First-principles data

Crystal & Symmetry & Case & Method & Result & experimental value \\
\hline
Y4SnBi2 & I-42d & neutral C interstitial, 28-atom cell, from the pure elements & r²SCAN+rVV10 & defect formation enthalpy ΔH$_f$ 0.94 eV & - \\
ZnCd$_5$O$_6$ & P31m, No. 157 & - & r²SCAN+SOC & calculated band gap 0.21 eV & ZnCd5O6 (alloy, Fm-3m): optical gap 2.88 eV (film, optical absorption) \\